MACE-MPA-0 (machine-learned potential) gives the point defect Sn_Ge (4-fold site) in MnCo4Ge6 (No. 121) (1 in 18) an energy of substitution of 0.58 eV.
hybrid DFT (HSE06) gives Ba4C4BrCl (No. 5) (remark: doubtful: it includes the strain energy of another functional's geometry) a ΔE_mix vs. C2/c Ba2C2Br and C2/c Ba2C2Cl of 1.812 meV per atom.
DFT (LDA) predicts that the MgHg2Te3(010) surface (No. 44) (13.8 Å film) has a calculated lowest direct bandgap of 0.792 eV.
DSH predicts that the point defect Hf_Mg in wolframite-type magnesium molybdate (1 in 4) (remark: doubtful) has a calculated widest gap in the density of states around EF of 2.154 eV. When undoped MgMoO4 (C2/m) is measured, the band gap is 4.97 eV (single crystal, optical absorption edge).
DFT (r2SCAN) gives AgBC4P3N (No. 160) (remark: doubtful) a hole effective mass (harmonic mean over directions) of 1.588 m_0.
HSEsol gives the Sr2Ag2Ge(010) surface (No. 15) (8.9 Å film) (remark: doubtful: it includes the strain energy of another functional's geometry) a surface energy σ of 0.74 J/m².
DFT-PBEsol predicts that CsRbSe (P4/nmm) has a B0 of 15 GPa.
DFT-PBEsol gives the point defect V_W^0 in YWO4 (No. 15) (24-atom cell, from the pure elements) an E_f of 5.13 eV.
DFT (r2SCAN) predicts that the point defect Ti_V^0 (site 2 of 2) in Ti2V2CrC5 (No. 160) (40-atom cell) (remark: doubtful: the cells may differ in a second way, such as a distortion that only some of them made, so their differences needn't come from the stated change) has an electronic density of states near the Fermi level (within about 0.4 eV) of 0.376 states/eV per atom, a DOS spin polarization near EF of 16.36 %, a total spin moment per cell of 6.866 μ_B and a maximum site-projected spin moment of 1.964 μ_B.
hybrid DFT (HSE06) predicts that Ni substituting for Pd in Ca3PdAg2 (P4/mmm) (1 in 4) has an energy of substitution of 1.77 eV.
SOGGA gives BaMg2AgIn (No. 42) a calculated Eg of 0.00 eV.
DFT (r2SCAN) gives the point defect Li_Ga (9-fold site) in LaPt6Ga4 (No. 187) (1 in 12) an energy of substitution of 0.39 eV.